Calculated properties

InGa3Sb4 [P-43m] | PET-OMat-S+D3(BJ) (machine-learned potential) | ΔHf -0.06 eV/atom
CdS2Zn(11-20) slab [#156], film 5.9 angstroms in thickness | PET-OMAD-S (machine-learned potential) | surface energy per unit area 0.40 J/m²
chalcopyrite AgInSe2(110) slab, film 8.6 angstroms in thickness | r2SCAN+D3(BJ)-ATM | E_vac − E_CBM 4.44 eV
Cu(111) slab, film 12.4 angstroms in thickness | DFT-LDA | calculated bandgap 0.00 eV; vs expt.: bulk Cu (Fm-3m): band gap 0 eV (a metal, no gap)
Hf3P8Si3 [#44], Hf-site Ta (TaHf) (site 1 of 2), 1 out of 6 | optB88-vdW (remark: doubtful: it includes the strain energy of another functional's geometry) | substitution energy E_sub 1.20 eV
Ge3N8Si3 [#146], Si-site In (InSi), 1 out of 6 | SCAN (remark: doubtful: it includes the strain energy of another functional's geometry) | substitution energy E_sub 4.29 eV
InGaAl2N4 [Pm] | r2SCAN meta-GGA | calculated bandgap 2.35 eV
BrClLi6O2 [#123], Li-site Ni (NiLi) (site 2 of 3), 1 out of 18 | r2SCAN+rVV10 | net spin magnetisation per cell 1 μ_B | largest on-site spin moment 0.780 μ_B
fluorite-type H2Ti, Ti-site W (WTi), 1 out of 16 | revTPSS | density of electronic states g(E) within roughly 0.4 eV on either side of the Fermi level 0.456 states/eV per atom
Sc3B5As4P4 [Pm] | DFT (PBEsol) (remark: doubtful: the cell and its end members may not have kept one structure) | Sc3B5As8–Sc3B5P8 mixing energy (Pm endmembers as reference) -11.87 meV atom⁻¹
α-OSn [#129], sheet, 2-layer stack | PBE+D3 | calculated direct gap Eg,dir 2.273 eV; vs expt.: bulk OSn (P4/nmm): smallest direct gap 2.5 eV
Mg2CdZnO4 [Pm], Fe substituting for Zn, under -1% of biaxial strain in the (001) plane (on the ordered crystal's own axes), 1 in 4 | DFT (PBEsol) | a-axis lattice constant 5.273 Å | unit cell dimension b 3.291 Å | length of lattice vector c 5.895 Å | average distance from the dopant site to its 4 nearest neighbors 1.949 Å | relative change in volume per atom 0.235 %
CaEu(11-20) slab [#187], film 11.7 angstroms in thickness | DFT (PBE) | workfunction 2.64 eV
MgIn2S4 [Fd-3m] | PET-OMAD-S (machine-learned potential) | ΔHf -0.85 eV/atom
stishovite (SiO2) [P42/mnm], neutral O vacancy, 24-atom cell, Si-rich | DFT (PBEsol) | E_f 2.32 eV
Co2Ir(100) slab [#71], film 5.1 angstroms in thickness | DFT (PBEsol) (remark: doubtful) | surface energy per unit area 3.36 J/m²
AgCu2Pt [#25] | DFT-LDA | density of electronic states g(E) within roughly 0.2 eV on either side of the Fermi level 0.353 states/eV per atom | Fermi velocity averaged over the Fermi surface 6.917 10⁵ m/s
IPZr [#156] | r2SCAN+rVV10 | volume per atom 28.0 A^3/atom
Si(111) slab, 12.6 Å layer with hydrogen surface passivation | HSEsol | E_vac − E_CBM 3.60 eV
Al2AsPO8 [I-4] | MACE-MPA-0+D3(BJ) (machine-learned potential) | Debye temperature (elastic) 362.9 K
CdZnO2 [P3m1], N substituting for O (next to 4 Zn), 1 in 16 | r2SCAN meta-GGA | substitution energy E_sub 4.71 eV
Ge4Sn [#12], neutral Sn antisite on the Ge site (SnGe) (site 2 of 4), germanium-rich, 30 atoms/cell | r2SCAN meta-GGA | E_f -0.06 eV
KNiFeAs2 [I-4m2], (100) surface, 7.6 Å film | DFT (PBE) (remark: doubtful) | density of electronic states g(E) within roughly 0.2 eV on either side of the Fermi level 0.588 states/eV per atom
CaF2-type CoSi2(111) slab, film 15.3 angstroms in thickness | PET-OMat-S (machine-learned potential) | surface energy per unit area 1.28 J/m²
Ru, (0001) film, thickness t ≈ 11 Å | DFT (PBE) | density of electronic states g(E) within roughly 0.2 eV on either side of the Fermi level 1.194 states/eV per atom
AsMgO6V [#8] | SCAN (remark: doubtful: it includes the strain energy of another functional's geometry) | MgV2O6–MgAs2O6 mixing energy (C2/m endmembers as reference) -19.87 meV atom⁻¹
rock-salt CHf | DFT (PBEsol) | a-axis lattice constant 4.605 Å | density 12.96 g/cm3 | mean NN distance 2.303 Å | mean bond length at the Hf site for 6-fold coordination 2.303 Å; vs expt.: a = 4.638 Å, density 12.67 g/cm³ (fcc)
cotunnite-type CaH2 [Pnma], (010) surface, 7.1 Å film | DFT (PBE) (remark: doubtful: it includes the strain energy of another functional's geometry) | surface energy per unit area 0.67 J/m²
Cd2SSe(11-20) slab [#156], film 4.3 angstroms in thickness | DFT (PBE) | E_vac − E_CBM 3.81 eV
GeSn [#166] | DFT (PBEsol) | a-axis lattice constant 4.320 Å | length of lattice vector c 21.18 Å
Al2PSb(11-20) slab [#156], film 6.1 angstroms in thickness | DFT-LDA | ionization potential 5.31 eV
CaFH(110) slab [#216], film 9.7 angstroms in thickness | DFT (PBE) | distance between the top and bottom atomic planes of the slab 7.884 Å | min. internuclear distance 2.240 Å